Computed values

At the r2SCAN+U+rVV10 level, orthorhombic Br4 Fe1 Tl1 (space group Pnna) (remark: without LO-TO splitting) shows a highest zone-center phonon frequency of 300 cm⁻¹.
According to r²SCAN, rhombohedral Al1 As1 Se1 Zn1 (space group R3m) (T = 300 K) has a frequency below which heat is carried in 100 nm grains (50%) of 77 cm-1 and a frequency below which heat is carried in 100 nm grains (90%) of 157 cm-1.
According to r2SCAN+U, monoclinic Mo2 O16 P4 Sr1 (space group P2<sub>1</sub>/c) (T = 300 K) has a lattice thermal conductivity of 1.5 W/(m K), an isotopically pure lattice thermal conductivity of 1.5 W/(m K), a lattice thermal conductivity in 100 nm grains of 1.4 W/(m K), a lattice thermal diffusivity of 0.73 mm²/s, an isochoric heat capacity of 2.11 MJ/(m³ K) and a heat capacity weighted anharmonic linewidth percent of frequency of 2.4.
According to r²SCAN, monoclinic Hf1 N1 O3 Ta1 (space group P2<sub>1</sub>) (T = 300 K) has a lattice thermal conductivity within one 100 nm grain (a) of 7.4 W/(m K), a lattice thermal conductivity within one 100 nm grain (b) of 9.1 W/(m K) and a lattice thermal conductivity within one 100 nm grain (c) of 7.2 W/(m K).
At the r2SCAN+U level, orthorhombic Ca1 Mg14 Ni1 O16 (space group Pmmm) shows a rms displacement along one axis at 0 K (Ca) of 0.039 Å, a rms displacement along one axis at 0 K (Mg) of 0.048 Å, a rms displacement along one axis at 0 K (Ni) of 0.037 Å and a rms displacement along one axis at 0 K (O) of 0.052 Å.
According to HSE06, orthorhombic Ba1 Cu1 O3 Y1 (space group Cmcm) has an electronic permittivity of 3.96, a refractive index of 1.99, a birefringence of 0.083, a reflectance below the gap of 0.110 and an electronic polarisability of 12.1 Å³ per formula unit.
At the r2SCAN+rVV10 level, half-Heusler LiCdSb shows a rms displacement along one axis at 298 K (Li) of 0.161 Å, a rms displacement along one axis at 298 K (Cd) of 0.126 Å and a rms displacement along one axis at 298 K (Sb) of 0.108 Å.
According to r²SCAN, orthorhombic barium cuprate (BaCuO<sub>2</sub>) (space group Cmcm) (T = 300 K) has a lattice thermal conductivity of 5.7 W/(m K), an isotopically pure lattice thermal conductivity of 5.7 W/(m K), a lattice thermal conductivity in 100 nm grains of 3.5 W/(m K), a lattice thermal diffusivity of 2.6 mm²/s, an isochoric heat capacity of 2.17 MJ/(m³ K) and a heat capacity weighted anharmonic linewidth percent of frequency of 2.6.
According to HSE06, triclinic lanthanum dimolybdate (La<sub>2</sub>Mo<sub>2</sub>O<sub>9</sub>) (space group P1) has an electronic permittivity of 4.03, a refractive index of 2.01, a birefringence of 0.085, a reflectance below the gap of 0.112 and an electronic polarisability of 22.4 Å³ per formula unit.
According to r2SCAN+rVV10, cubic ordered Hg<sub>0.125</sub>Cd<sub>0.875</sub>Te (space group F-43m) has a mean linear thermal expansion (1000 K) of 4.9 ppm/K and a mean linear thermal expansion (1300 K) of 4.9 ppm/K.
According to r2SCAN with spin–orbit coupling, n-type carriers in tetragonal B2 C2 Sr1 (space group I4/mcm) (remark: The undoped crystal's own electrons and holes change the coefficient by 10 μV/K or more up to 10¹⁸ per cm³ at 600 K and up to 10¹⁹ at 900 K, and the second set's often at heavier doping and lower temperature too. Those values, of which some even have their sign reversed, hang on the gap, and on giving electrons and holes the same relaxation time. r2SCAN usually makes a gap too narrow. HSE06 gives these bands a gap of 0.85 eV) has a Seebeck coefficient at 300 K (doping 1e+18 per cm³) of -517 μV/K, a Seebeck coefficient at 300 K (doping 1e+19 per cm³) of -320 μV/K, a Seebeck coefficient at 300 K (doping 1e+20 per cm³) of -136 μV/K and a Seebeck coefficient at 300 K (doping 1e+21 per cm³) of -36 μV/K.
According to r2SCAN+U, trigonal Ir1 Mn1 O6 Sr1 (space group P312) has a rms displacement along one axis at 0 K (Sr) of 0.042 Å, a rms displacement along one axis at 0 K (Mn) of 0.037 Å, a rms displacement along one axis at 0 K (Ir) of 0.028 Å and a rms displacement along one axis at 0 K (O) of 0.056 Å.
At the r2SCAN with spin–orbit coupling level, n-type carriers in monoclinic O5 Si1 Sr1 Zr1 (space group C2/c) shows a highest power factor over relaxation time (300 K) of 5.5 ×10¹⁰ W/(m K² s), a highest power factor over relaxation time (600 K) of 15 ×10¹⁰ W/(m K² s) and a highest power factor over relaxation time (900 K) of 22 ×10¹⁰ W/(m K² s).
As measured, TaB2 (P6/mmm) has a linear thermal expansion coefficient of 5.85 10⁻⁶/K (polycrystal, in the basal plane, 298 to 1023 K, high-temperature X-ray diffraction) and a linear thermal expansion coefficient of 7.14 10⁻⁶/K (polycrystal, along c, 298 to 1023 K, high-temperature X-ray diffraction). According to r²SCAN, AlB2-type tantalum diboride (space group P6/mmm) has a thermal expansion at 300 K (a) of 3.9 ppm/K, a thermal expansion at 300 K (b) of 3.9 ppm/K and a thermal expansion at 300 K (c) of 13.5 ppm/K.
At the r²SCAN level, tetragonal O4 Rh1 Sb1 (space group I4<sub>1</sub>md) shows an energy above hull of 0.0 meV/atom, a cohesive energy of 4.53 eV/atom, a density of 7.15 g/cm³ and a formation energy with spin-orbit coupling of -1.300 eV/atom.
According to PBEsol, Co2VSi (space group Fm-3m) has a current weighted mean free path at 300 K of 1.9 nm and a currents spin polarisation towards the majority of 69 %.